Computed values

With DFT-PBEsol, we obtain for CaPbAg$_4$Ge$_2$S$_8$ (P222, orthorhombic) a volume of 21.3 Å³ per atom.
With PET-OMat-S (machine-learned potential), we obtain for Rb2PbCl4 (C2/m) (remark: doubtful: it relaxed to a cell whose proportions differ from the given one's by over 8%) a shear modulus (Hill average) of 6.80 GPa, a Young's modulus (Hill average) of 17.41 GPa, a Poisson's ratio (Hill average) of 0.281, a longitudinal speed of sound in a polycrystal of 2.527 km/s, a transverse speed of sound in a polycrystal of 1.395 km/s and an elastic Debye temperature of 141.1 K.
Calculations on Sn$_2$BO$_3$Br (P321, trigonal) with LAK yield a formation energy of -1.82 eV per atom.
Calculations on Rb2CaMgSb2 (P21/m) with DFT-PBEsol yield a calculated band gap of 1.30 eV.
Calculations on LiCa$_2$AgCl$_6$ (R3, rhombohedral) ((0001) biaxial strain, ε = +2%) with optPBE-vdW yield a volume of 25.5 Å³ per atom.
Experiment gives SrAg2 (Imma) a volume of 25.57 Å³/atom (diffraction). With DFT-r2SCAN, we obtain for SrAg$_2$ (P6/mmm, hexagonal) a volume of 26.7 Å³ per atom.
With r2SCANh, we obtain for Ca$_2$CdO$_2$I$_2$ (C2/m, monoclinic) a calculated band gap of 3.87 eV.
Calculations on Nb$_3$MoRu$_2$ (P4/mmm, tetragonal) with DFT-HSE06 yield a calculated band gap of 0.00 eV.
Calculations on Zr$_3$AlN (Cmcm, orthorhombic) ((010) biaxial strain, ε = +0.8%) with DFT-PBEsol yield a density of states within about 0.2 eV of the Fermi level of 0.616 states/eV per atom, an energy relative to the unstrained cell of 1.695 meV/atom and a mean in-plane stress, positive in tension of 2.121 GPa.
Calculations on P4SeO7 (P-1) (at 2 GPa) with rev-vdW-DF2 yield a lattice constant a of 6.406 Å, a lattice constant b of 6.971 Å, a lattice constant c of 7.829 Å, a density of 3.103 g/cm³, a mean distance to the nearest neighbour of 1.627 Å and a shortest distance from O to its first shell of neighbours of 1.464 Å.
With HSE12s, we obtain for Na$_8$SF$_6$ (R-3, rhombohedral) a calculated band gap of 4.29 eV.
With AM05, we obtain for Nb (Im-3m) (-1.6% biaxial strain in the (110) plane) a density of states within about 0.2 eV of the Fermi level of 1.550 states/eV per atom and a mean Fermi velocity of 5.472 10⁵ m/s.
Calculations on ZnHgSeTe (Pmm2, orthorhombic) with DFT-PBEsol yield a density of 6.940 g/cm³, a mean distance to the nearest neighbour of 2.569 Å, a lattice constant a of 4.274 Å, a lattice constant b of 4.326 Å, a lattice constant c of 6.115 Å and a mean distance from the Zn site to its 4 nearest neighbours of 2.557 Å.
Calculations on Pb$_2$CdZnSe$_4$ (Pm, monoclinic) (at p = 0.5 GPa) with DFT-HSE06 yield a volume of 31.4 Å³ per atom.
With HLE17, we obtain for Ni8AgAl3 (P-6m2) a calculated band gap of 0.00 eV.
With DFT-r2SCAN, we obtain for Cu$_6$SnMoS$_8$ (F-43m, cubic) (at p = 4 GPa) a volume of 18.6 Å³ per atom.
With PET-OMAD-S (machine-learned potential), we obtain for LiNbIrGa (F-43m) a shear modulus (Hill average) of 63.59 GPa, a Young's modulus (Hill average) of 169.1 GPa, an elastic constant C11 of 204.1 GPa, an elastic constant C12 of 145.8 GPa, an elastic constant C44 of 106.4 GPa and a Poisson's ratio (Hill average) of 0.330.
Calculations on Co$_3$Pt$_4$Cu$_5$ (P3m1, trigonal) with HISS yield a magnetic moment of 0.38 μB per atom.
Calculations on La6InSe8 (Fm-3m) with DFT-r2SCAN yield a Poisson's ratio (Hill average) of 0.309, a longitudinal speed of sound in a polycrystal of 4.040 km/s, a transverse speed of sound in a polycrystal of 2.126 km/s and an elastic Debye temperature of 227.4 K.
Calculations on LaIr$_2$Sn$_2$ (I4/mmm, tetragonal) with SevenNet-l3i5 (machine-learned potential) (remark: doubtful: it relaxed to a cell whose proportions differ from the given one's by over 8%; without LO-TO splitting) yield a highest zone-center phonon of 199 cm⁻¹.
Calculations on Au$_2$ZnGa$_3$ (Pn-3m, cubic) with rSCAN (remark: doubtful) yield a density of states within about 0.4 eV of the Fermi level of 0.332 states/eV per atom.
With rev-vdW-DF2, we obtain for Bi$_2$TeI (R-3m, rhombohedral) a volume of 37.9 Å³ per atom.
With DFT-PBEsol, we obtain for hexagonal delafossite YCuO$_2$ ((10-10) biaxial strain, ε = +2.4%) an electron effective mass of 0.71 electron masses.
With MS-PBEl, we obtain for Co$_2$PtNi$_2$Al$_3$ (Pmm2, orthorhombic) a density of states within about 0.2 eV of the Fermi level of 0.561 states/eV per atom.
With r2SCAN+D3(BJ), we obtain for GeCl$_3$ (R-3, rhombohedral) a calculated band gap of 3.96 eV.
Calculations on LiRhSe$_2$ (P-3m1, trigonal) (at p = 4 GPa) with vdW-DF-cx yield an elastic constant C33 of 95.04 GPa, an elastic constant C44 of 54.01 GPa, a Poisson's ratio (Hill average) of 0.286, a longitudinal speed of sound in a polycrystal of 4.758 km/s, a transverse speed of sound in a polycrystal of 2.604 km/s and an elastic Debye temperature of 335.6 K.
Experimentally, ZnO (P63mc) has a volume of 11.90 Å³/atom (293 K, diffraction). Calculations on zinc oxide (P3m1, trigonal) with DFT-r2SCAN yield a volume of 11.9 Å³ per atom.
Calculations on NiSb$_4$Te$_7$ (P-3m1, trigonal) with vdW-DF-cx (remark: doubtful: it includes the strain energy of another functional's geometry) yield a formation energy of -0.05 eV per atom.
With SevenNet-l3i5 (machine-learned potential), we obtain for HfSi$_3$Se$_8$ (C2/m, monoclinic) (remark: without LO-TO splitting) a highest zone-center phonon of 364 cm⁻¹.
Calculations on MgTiCuGa (Pmmm, orthorhombic) with PET-OMat-S (machine-learned potential) yield a shear modulus (Hill average) of 45.99 GPa, a Young's modulus (Hill average) of 117.7 GPa, a Poisson's ratio (Hill average) of 0.280, a longitudinal speed of sound in a polycrystal of 5.270 km/s, a transverse speed of sound in a polycrystal of 2.915 km/s and an elastic Debye temperature of 385.7 K.
With DFT-r2SCAN, we obtain for CrV3P4 (Pm) a formation energy of -0.76 eV per atom.
Calculations on CdInGaGeN$_4$ (I-4, tetragonal) with SOGGA11-X yield a calculated smallest direct gap of 3.563 eV.